Computed values

ordered Sn0.5Ge0.5Se (Pmc2_1, no. 26), sheet, 3-layer | r2SCAN (remark: doubtful) | ionisation energy: 5.1 eV
(1 0 0)-oriented ordered Zr0.5Ti0.5O2 surface (I-4m2, no. 119), slab thickness = 5.8 Å | PBEsol | ionisation energy: 6.7 eV
ordered SnS0.5Se1.5 (P2_1/m, no. 11), sheet, 1 ML | PBE0@PBE (remark: doubtful) | ionisation energy: 7.0 eV
monoclinic Ga2S3 (Cc), (010) surface, 9.6 Å film | LDA | ionisation energy: 6.1 eV
GaTe, sheet | r2SCAN | ionisation energy: 5.6 eV
(11-20)-oriented AgBiS2 surface (R-3m, no. 166), slab thickness = 8.3 Å | PBEsol | ionisation energy: 5.2 eV
(0 0 1)-oriented theta-Al2O3 surface (C2/m, no. 12), slab thickness = 5.5 Å | BLYP | ionisation energy: 6.4 eV
(11-20)-oriented NaNbO3 surface (R3c, no. 161), slab thickness = 11.0 Å | PBE | ionisation energy: 6.3 eV
(0 1 0)-oriented m-O2Zr surface, slab thickness = 7.9 Å | LDA | ionisation energy: 4.1 eV
N2ScY, (11-20) film, thickness of about 8 Å, with substitution of the outermost Sc by Bi | PBE | ionisation energy: 3.1 eV
(1 1 0)-oriented NNb surface (I4_1md, no. 109), slab thickness = 5.1 Å | PW91 | ionisation energy: 3.0 eV
argutite (GeO2), (1 0 0)-oriented surface, slab thickness = 9.0 Å | PBEsol+D3(BJ) | ionisation energy: 8.3 eV
(1 1 0)-oriented zinc blende SeZn surface, slab thickness = 8.0 Å | PBEsol | ionisation energy: 5.7 eV [measured: ionisation energy = 6.82 eV ((110) face)]
InSbSe2Te, sheet | HSE06 (remark: doubtful) | ionisation energy: 5.3 eV
HfPtS4 (P2/m, no. 10), sheet, 1 ML | optB88-vdW (remark: doubtful: the cell's symmetry or starting geometry may have kept it from a lower structure) | ionisation energy: 6.3 eV
(1 0 0)-oriented Ge3Si2Sn surface (Pmn2_1, no. 31), H-passivated thin film, t = 4.0 Å | HSE06 | ionisation energy: 5.4 eV